Benchmark for (NH4)2C8O4F4 (C2/m)

Volume: calculated: r²SCAN+rVV10 8.79 Å³/atom | measured: 9.36 Å³/atom (293 K, diffraction)